HSE06+D3 run on ε-indium(II) selenide finished: average volume per atom = 30.1 A^3/atom
DFT (PBEsol) run on V2CrW3Pt6 (C2/m) (remark: not the ground state) finished: magnetic moment = 0.09 μ_B/atom
HISS run on A15 V₃Ge (Pm3̄n, #223) finished: DOS within ~0.2 eV of E_F = 0.729 states/eV per atom
SevenNet-0+D3(BJ) (machine-learned potential) run on Ga₄PAs₂Sb (I4̄, #82) finished: average volume per atom = 23.2 A^3/atom
PBEsol+DMFT run on TaRh (P4/mmm, #123) finished: largest long-lived d-shell local moment in the paramagnetic state = 0.037 μB, largest instantaneous d-electron local moment = 1.253 μB, mass enhancement factor = 1.035
DFT (PBEsol) run on trinickel carbide (R3̄c, #167), -1% biaxial strain in the (10-10) plane finished: average volume per atom = 9.4 A^3/atom
r2SCAN meta-GGA run on Ta (Im-3m), +1.2% uniaxial strain along [111] finished: calculated E_g = 0.00 eV [experiment: unstrained Ta (Im-3m): band gap = 0 eV (a metal, no gap)]
r2SCAN meta-GGA run on Mg₃CdSSeTe₂ (Cm, #8) finished: calculated direct band gap = 2.065 eV
HSE06 hybrid DFT run on beryllium telluride (P4₂/mnm, #136) (remark: doubtful: it includes the strain energy of another functional's geometry) finished: E_form = -0.43 eV/atom
HSE06+BSE run on Ba₂LaTaO₆ (R3̄, #148) (remark: doubtful) finished: E_b (lowest direct exciton) = 0.672 eV, n_BSE(589 nm) = 2.190
DFT (PBEsol) run on AlB₃N₃As (R3m, #160) finished: lowest zone-center optical phonon frequency (negative if imaginary) = 103.9 cm-1
PET-MAD-S 1.6 (machine-learned potential) run on Mg2Ag6B (Fm-3m) (remark: without LO-TO splitting) finished: top zone-centre optical mode = 479 cm-1
SevenNet-l3i5 (machine-learned potential) run on BaSbO3 (R-3) (remark: without LO-TO splitting) finished: top zone-centre optical mode = 548 cm-1 [experiment: BaSbO3 (breathing-distorted cubic perovskite, Fm-3m): highest zone-centre phonon = 672 cm⁻¹ (powder, Raman scattering)]
CHGNet 0.3.0 (machine-learned potential) run on Nb₃CuAu₂Zn₆ (Cmmm, #65), -3.6% uniaxial strain along [010] finished: lowest zone-center optical phonon frequency (negative if imaginary) = 31.81 cm-1
r2SCAN meta-GGA run on In₂LuAlSe₄S₂ (P1, #1) finished: average ε_∞ = 8.274, long-wavelength index of refraction (isotropic average) = 2.876
r2SCAN meta-GGA run on ordered MgTe₀.₅Se₀.₅ (P4/mmm, #123), 3 + 3 superlattice finished: ρ_calc = 4.513 g cm⁻³, mean nearest-neighbour distance = 2.741 Å, cell length a = 4.060 Å, lattice parameter c = 17.09 Å, average bond length from Se to its 6 closest atoms = 2.808 Å, average bond length from Te to its 6 closest atoms = 2.919 Å
r2SCAN meta-GGA run on Ag₂NaTa₃O₉ (P3̄m1, #164) finished: reciprocal of the direction-averaged inverse hole effective mass = 1.753 m₀
LDA (VWN) run on ordered TiSi₀.₅Ge₀.₅ (Cmmm, #65) (remark: doubtful) finished: average Fermi velocity = 3.151 10⁵ m/s
DFT (PBEsol) run on CaPdCu (Imma, #74) finished: resistivity ρ at 300 K = 7.8 μΩ-cm
HSE06 hybrid DFT run on MgCdAs4 (F222), 1 + 1 superlattice finished: calculated E_g = 1.55 eV
r2SCAN meta-GGA run on Mg₂ZnCdTe₄ (Pm, #6), -1.2% biaxial strain in the (001) plane finished: average volume per atom = 32.4 A^3/atom
HSE06+D3(BJ) run on Sc3VO4Br4 (Fmm2) finished: calculated E_g = 3.08 eV
PET-OMat-S (machine-learned potential) run on Zr₅Co (P4/mmm, #123) (remark: without LO-TO splitting) finished: top zone-centre optical mode = 189 cm-1
optB88-vdW run on BaPdO₃ (P6₃mc, #186) finished: E_form = -1.89 eV/atom
r2SCAN+D4 run on orthorhombic LaGaO3 (Pnma) finished: calculated E_g = 4.47 eV [experiment: band gap = 4.4 eV]
DFT (PBEsol) run on CuAu-type NiPt finished: magnetic moment = 0.52 μ_B/atom [experiment: Ni0.5Pt0.5 (alloy, Fm-3m): saturation moment per atom = 0.22 μB (average moment per atom)]
HSE06+BSE run on calcium hafnium oxide (R3̄, #148) finished: E_b (lowest direct exciton) = 0.848 eV, photon energy of the first optically allowed exciton resonance = 5.903 eV, n_BSE(589 nm) = 2.017
SevenNet-0 (machine-learned potential) run on bismuth orthotantalate (C2/c, #15) finished: average volume per atom = 13.5 A^3/atom [experiment: BiTaO4 (Pnna): volume = 13.72 Å³/atom (diffraction)]
r2SCAN meta-GGA run on SrLaAg₂Bi₂ (P3̄m1, #164) finished: ρ_calc = 8.080 g cm⁻³, mean nearest-neighbour distance = 3.036 Å, cell length a = 4.871 Å, lattice parameter c = 8.603 Å, ⟨d⟩ from the Bi site to its 3 NNs = 2.837 Å
DFT (PBEsol) run on CoMn8 (I4/mmm) (remark: not the ground state; doubtful) finished: E_form = 0.00 eV/atom
DFT (PBEsol) run on Na₂TlInCl₄ (P2/m, #10), on the lattice of Na2TlInBr4 finished: average ε_∞ = 3.378, long-wavelength index of refraction (isotropic average) = 1.838
DFT-LDA run on Zr₂VIn (P4/mmm, #123) finished: average volume per atom = 18.9 A^3/atom